First-principles data

Task: estimate the BLYP result for Ba₃Zn₃AsP₂H₃ [R3].
Answer: hole eff. mass (directional harmonic avg.) 0.259 m_e

Q: What does r²SCAN give for ZrTiZn10 [C2/m]?
A: The DOS near EF (about ±0.4 eV) is 0.396 states/eV per atom, the ω_max(Γ) of the simulation cell is 253.8 cm^-1 and the ΔH_mix relative to TiZn₅ (Cmmm) and ZrZn₅ (Cmmm) is 6.715 meV per atom.

Q: What does vdW-DF2 give for FeC2N2SeS [Cm] (remark: not the ground state; doubtful: the cell isn't fully relaxed)?
A: The E_form is 0.1 eV/atom.

Q: What does GGA-PBEsol give for Al₂CS [P4̄m2]?
A: The CBM effective mass is 0.26 m_e.

Task: estimate the GGA-PBEsol result for InC₃O₆H₃ [R3m].
Answer: total (electronic + ionic) dielectric constant 16

Task: estimate the r²SCAN result for Ba3P2O2Se6 [P-3m1] (+1.5% biaxial strain in the (0001) plane, other dimensions held) (remark: without LO-TO splitting).
Answer: highest phonon wavenumber at q = 0 (without LO–TO splitting) 1082 cm^-1

Q: What does GGA-PBEsol give for RbPN₂ [Fd3̄m]?
A: The direction-averaged optical dielectric constant is 4.569, the orientationally averaged refractive index in the long-wavelength limit is 2.138 and the linear birefringence (e-ray index minus o-ray index) is 0.000.

Q: What does MACE-MPA-0 (machine-learned potential) give for LaZnGa₃ [I4̄m2]?
A: The GH is 34.57 GPa, the modulus of elasticity (Hill average) is 88.74 GPa, the elastic constant C11 is 115.4 GPa, the elastic constant C12 is 31.02 GPa, the elastic constant C13 is 54.17 GPa and the elastic constant C33 is 107.7 GPa.

Task: estimate the HSE result for Ba₄FeCuO₆ [C2/m].
Answer: magnetic moment 0.2 μ_B/atom

Task: estimate the HSE result for Mg₅Ag [R32] (on the lattice of Mg5In).
Answer: DOS near EF (about ±0.2 eV) 0.273 states/eV per atom

Task: estimate the DD-r2SCANH result for BiYO₃ [R3̄].
Answer: calculated electronic band gap 4.4 eV
Experimentally, BiYO3 (defective fluorite-type cubic, Fm-3m) has a smallest direct gap of 3.6 eV (film, spectroscopic ellipsometry and optical transmission).

Task: estimate the GGA-PBEsol result for MnCaSe₂ [R3̄m] (remark: not the ground state).
Answer: atomic volume 22 A^3/atom

Q: What does HSE give for AgHg₂InTe₂Se₂ [Fmm2]?
A: The calculated electronic band gap is 0.4 eV.

Q: What does r²SCAN give for CdGa₄P₄Se [R3m] (+1% uniaxial strain along [0001])?
A: The lattice parameter along the a axis is 3.898 Å, the c is 49.64 Å, the calculated density is 4.532 g/cm^3, the average nearest-neighbor distance ⟨dNN⟩ is 2.397 Å, the shortest P–neighbor distance in the first coordination shell is 2.375 Å and the longest P–neighbour distance in the first coordination sphere is 2.508 Å.

Q: What does GGA-PBEsol give for InAl₃PSb₃ [R3m]?
A: The frequency of the lowest Γ-point optical mode (negative values denote imaginary frequencies) is 51.64 cm^-1.

Task: estimate the MACE-MPA-0 (machine-learned potential) result for CrGa2 [P6/mmm].
Answer: atomic volume 15 A^3/atom

Task: estimate the r²SCAN result for WAlO₄ [C2/m] (+4.5% shear strain between [100] and [010]).
Answer: elastic strain energy 9.726 meV per atom and shear stress σs 6.967 GPa

Q: What does HSE give for SrIn₅Pd₂ [Immm]?
A: The atomic volume is 24 A^3/atom.

Q: What does GGA-PBEsol give for YAgSeS [P3m1] (-1% biaxial strain in the (0001) plane)?
A: The calculated smallest direct gap is 1.587 eV.

Task: estimate the PET-MAD-S 1.6 (machine-learned potential) result for LaGe2TaO8 [I-4].
Answer: GH 65.23 GPa, modulus of elasticity (Hill average) 176.0 GPa, elastic constant C11 337.8 GPa, elastic constant C12 172.5 GPa, elastic constant C13 132.1 GPa and elastic constant C33 241.8 GPa

Q: What does r2SCAN+rVV10 give for NiCuTe [P4/nmm]?
A: The DOS near EF (about ±0.2 eV) is 0.461 states/eV per atom.

Q: What does r²SCAN give for RbKNb2O6 [R3m]?
A: The calculated density is 5.053 g/cm^3, the average nearest-neighbor distance ⟨dNN⟩ is 2.066 Å, the lattice parameter along the a axis is 5.728 Å, the c is 14.10 Å and the mean distance between the rubidium site and the 3 closest atoms is 2.802 Å.

Task: estimate the GGA-PBEsol result for CsAuCdSe2 [Cmme].
Answer: transverse elastic wave velocity in the polycrystal 1.091 km s⁻¹ and ΘD (elastic) 117.3 K

Task: estimate the HSE result for In2Al2PSb3 [R3m] (on the lattice of In2Ga2PSb3).
Answer: calculated smallest direct gap 0.348 eV